Calculated properties

hexagonal GeO2 by rigid-ion Morse (force field) => volume 16.6 Å³ per atom [experiment: volume 13.53 Å³/atom (diffraction)]
Li6NAs (#187) by PBEsol => volume 12.2 Å³ per atom
In4GaPAs4 (I4mm), -4.5% uniaxial strain along [100] by PET-OMat-S (machine-learned potential) => volume 22.6 Å³ per atom
Zr3Mo3C2N4 (#164) by r2SCAN => volume 11.6 Å³ per atom
BiScO3 (R3c) by WC => volume 13.5 Å³ per atom [experiment: BiScO3 (C2): volume 13.73 Å³/atom (diffraction)]
PtAl2 (I4/mmm) by PBE => volume 15.3 Å³ per atom [experiment: PtAl2 (Fm-3m): volume 17.20 Å³/atom (diffraction)]
YGa5N6 (P-3m1) by LDA => volume 10.1 Å³ per atom
CsTlSnF6 (#156) by LDA (remark: doubtful: it relaxed to a cell whose proportions differ from the given one's by over 8%) => volume 16.6 Å³ per atom
wurtzite GaSb (#186) by r2SCAN => volume 28.8 Å³ per atom
Sr2HfSnO6 (P4/m), +0.8% uniaxial strain along [100] by SevenNet-0 (machine-learned potential) => volume 13.9 Å³ per atom
monoclinic Nb6C5 by PET-OMat-S (machine-learned potential) => volume 12.4 Å³ per atom [experiment: volume 12.00 Å³/atom (diffraction)]
TaNb2C3 (#71) by r2SCAN => volume 11.2 Å³ per atom
Fe3Co2Mn (#123), (001)-plane biaxial strain: -2% by PBE => volume 11.2 Å³ per atom
hcp Y, at 2 gigapascals by PET-MAD-S 1.6 (machine-learned potential) => volume 31.9 Å³ per atom [experiment: Y (P63/mmc) at ambient pressure: volume 33.18 Å³/atom (diffraction)]
Li2NbBiO6 (#148), +0.75% strain applied along the [0001] axis by PBEsol => volume 11.2 Å³ per atom
Zn2SnGeO6 (#146), (10-10)-plane biaxial strain: -0.8% by SevenNet-0 (machine-learned potential) => volume 10.7 Å³ per atom
L10 FePt, (001)-plane biaxial strain: -0.5% by r2SCAN => volume 13.9 Å³ per atom [experiment: unstrained FePt (P4/mmm): volume 13.70 Å³/atom (diffraction)]
LiFeSbO4 (#74) by PBE+U => volume 12.2 Å³ per atom
Ir4ZrGa3 (#229) by PET-MAD-S 1.6 (machine-learned potential) => volume 15.0 Å³ per atom
MgF2 (Pa-3), at 10 GPa by r2SCAN => volume 9.3 Å³ per atom [experiment: MgF2 (P42/mnm) at ambient pressure: volume 10.73 Å³/atom (diffraction)]
K5NaSe3 (P-62m) by PET-OMAD-S (machine-learned potential) => volume 35.5 Å³ per atom
Ca2ZrTiO6 (#99) by SevenNet-l3i5 (machine-learned potential) (remark: doubtful: it relaxed to a cell whose proportions differ from the given one's by over 8%) => volume 13.9 Å³ per atom
ordered Cd0.5Zn0.5S (#156) by PET-OMAD-S (machine-learned potential) => volume 21.9 Å³ per atom
SrLuGaO4 (#107) by PBE => volume 12.6 Å³ per atom
TiSiO4 (I41md) by r2SCAN => volume 9.2 Å³ per atom
Pd3Ru2PtSi3 (#38), (001)-plane biaxial strain: +2% by PBE => volume 14.7 Å³ per atom
ScVBr6 (#162) by PBE+D3(BJ) => volume 29.2 Å³ per atom
cubic CaHfO3, at 12 gigapascals by PET-OMat-S+D3(BJ) (machine-learned potential) => volume 12.8 Å³ per atom
AuAg2Sb (#156) by r2SCAN => volume 19.9 Å³ per atom
LiNbS3 (R-3c), at 16 GPa by PET-OMAD-S (machine-learned potential) => volume 16.3 Å³ per atom
BePbSSe (#156) by PBEsol => volume 23.8 Å³ per atom
SrSc2ZrO6 (P21/c) by PBEsol => volume 14.5 Å³ per atom